Simulation summary

rev-vdW-DF2 gives SbBP2 (P3m1) an a of 3.367 angstrom, a length of lattice vector c of 24.43 angstrom, a density of 4.039 g cm⁻³, an average nearest-neighbor distance of 2.208 angstrom, a shortest center-to-vertex distance in the P coordination polyhedron of 1.944 angstrom and a longest P bond length in the first coordination shell of 2.557 angstrom.
PBEsol gives Cd3SnS4 (Pm-3m, cubic) an E_form of -0.53 eV per atom.
PW91 gives Pb5S2Se2Te (Amm2, orthorhombic) (remark: doubtful: it includes the strain energy of another functional's geometry) an E − E(I4mm order, 60% unlike pairs) of 0.407 meV/atom.
MS2 gives Pb2ZrHfO6 (Amm2, orthorhombic) (remark: doubtful: it includes the strain energy of another functional's geometry) an E_form of -2.68 eV per atom.
HSEsol predicts that Ba2InTaO6 (P4/mmm) has a calculated minimum direct band gap of 3.333 eV.
As measured, AlH3 (Pnnm) has a = 5.381, b = 7.356, c = 5.775 Å (293 K, diffraction, on the paper's own axes). As measured, unstrained AlH3 (R-3c) has a density of 1.48 g/cm³. PBEsol gives γ-AlH3 (-3% (010) biaxial strain) an a of 5.262 angstrom, a unit cell dimension b of 7.474 angstrom, a length of lattice vector c of 5.579 angstrom, a density of 1.363 g cm⁻³, an average nearest-neighbor distance of 1.695 angstrom and a shortest center-to-vertex distance in the Al coordination polyhedron of 1.663 angstrom.
PBEsol gives rock salt VO (remark: without LO-TO splitting) a maximum zone-center phonon frequency (no LO-TO splitting) of 248 1/cm.
r²SCAN predicts that Sc3InGa2N6 (P3m1, trigonal) (-2.4% (0001) biaxial strain) (remark: doubtful: two programs disagree under PBEsol) has an E(ε) − E(0) of 20.93 meV/atom.
PBE gives WMoAl10 (P312, trigonal) (uniaxial strain ∥ [1-100]: +1%, transverse dimensions constant) a DOS near EF (about ±0.4 eV) of 0.197 states/eV per atom, an E(ε) − E(0) of 1.041 meV/atom and a σ (uniaxial, tension positive) of 2.235 GPa.
PET-MAD-S 1.6 (machine-learned potential) predicts that Hf2ZrNbN4 (P-6m2, hexagonal) (remark: without LO-TO splitting) has a maximum zone-center phonon frequency (no LO-TO splitting) of 660 1/cm.
LDA predicts that Zn4SeO7 (F-43m, cubic) has an arithmetic mean of the Voigt and Reuss shear moduli of 30.49 GPa, a Young's modulus (Voigt–Reuss–Hill average) of 85.53 GPa, a C11 of 162.2 GPa, a C12 of 138.3 GPa, a C44 of 55.98 GPa and a ν (Hill average) of 0.403.
Measurements on CuAlO2 (R-3m) find a volume of 10.04 Å³/atom (diffraction). PBE predicts that CuAlO2 (R-3m, rhombohedral) has a mean atomic volume of 9.7 Å³/atom.
PBE gives KNbS3 (R3m, rhombohedral) a density of 3.137 g cm⁻³, an average nearest-neighbor distance of 2.512 angstrom, an a of 6.927 angstrom, a length of lattice vector c of 8.720 angstrom and an average distance from the S site to its first coordination shell of 2.278 angstrom.
When unstrained FeGa3 (P42/mnm) is measured, the volume is 16.07 Å³/atom (diffraction). PBE predicts that FeGa3 (P42/mnm, tetragonal) (+1.5% (001) biaxial strain) has a mean atomic volume of 16.4 Å³/atom.
PBE+U predicts that Gd2CdO2Se2 (P42/nmc, tetragonal) has a mean atomic volume of 21.0 Å³/atom.
PBEsol predicts that zircon-type ScPO4 (I41/amd, tetragonal) (+1% (001) biaxial strain) (remark: without LO-TO splitting) has a maximum zone-center phonon frequency (no LO-TO splitting) of 1047 1/cm.